Simulation summary

| crystal | space group | system | expt. | theory | remark | result |
|---|---|---|---|---|---|---|
| simple cubic elemental antimony | - | at 2 GPa | Sb (Pm-3m) at ambient pressure: volume 31.55 Å³/atom (diffraction) | DFT-PBEsol | - | volume 28 Å³ per atom |
| ordered Ge0.5Si0.5O2 | P321, No. 150 | at 3 GPa | - | BLYP | - | hole mass (harmonic mean over directions) 2.246 m_e |
| B1 sodium fluoride | - | - | volume 12.44 Å³/atom (303 K, diffraction) | DFT (r2SCAN) | - | volume 12 Å³ per atom |
| MoReS2Se2 | - | sheet, +4.5% uniaxial strain in its plane, at right angles to a shortest lattice vector, other dimensions held | - | DFT-PBEsol | - | mean distance to the nearest neighbour 2.428 Å; height between the outermost atoms 3.364 Å; shortest distance from S to its first shell of neighbours 2.372 Å; longest distance from S to its first shell of neighbours 2.491 Å |
| BaBSiH | P3m1, No. 156 | - | - | PET-OMat-S (machine-learned potential) | without LO-TO splitting | highest zone-center phonon 2028 cm⁻¹ |
| Mg4SSeTe2 | P-42m, No. 111 | - | - | DFT-PBEsol | - | electron effective mass 0.22 electron masses |
| rutile titanium(IV) oxide | P42/mnm, No. 136 | - | electronic permittivity 7.37 (rutile, weighted mean over directions), refractive index 2.9 (rutile, larger of the two principal indices) | DFT-PBE | - | mean electronic relative permittivity 7.732; long-wavelength refractive index (mean over directions) 2.781 |
| NaLa4FeO8 | Cmmm | - | - | PBE+U | - | formation energy -3.1 eV per atom |
| Li8FeZnGe3 | R3c, No. 161 | - | - | DFT-PBE | - | volume 15 Å³ per atom |
| RhNiAl2 | P4/mmm, No. 123 | - | - | MACE-MPA-0 (machine-learned potential) | - | formation energy -0.9 eV per atom |
| ordered Sn0.25Si0.75 | R3m, No. 160 | -1.5% uniaxial strain along [0001] | - | DFT-PBEsol | - | lowest optical phonon at the zone centre (negative if imaginary) 67.99 cm⁻¹ |
| Ga2Te2S | - | 2D form | - | DFT-PBE | - | work function 5.0 eV |
| ordered Mg0.5Zn0.5O | Cm, No. 8 | P3m1 order | - | rigid-ion Morse (force field) | - | volume 12 Å³ per atom |
| LiBiNF | R3m, No. 160 | - | - | PBE+D3(BJ) | - | volume 14 Å³ per atom |
| ordered InAs0.5P0.5 | P-4m2, No. 115 | - | - | vdW-DF | - | density of states within about 0.2 eV of the Fermi level 0.458 states/eV per atom; mean Fermi velocity 8.740 10⁵ m/s |
| SrLa2Sn3O9 | P-3m1 | - | - | PET-OMat-S (machine-learned potential) | - | volume 15 Å³ per atom |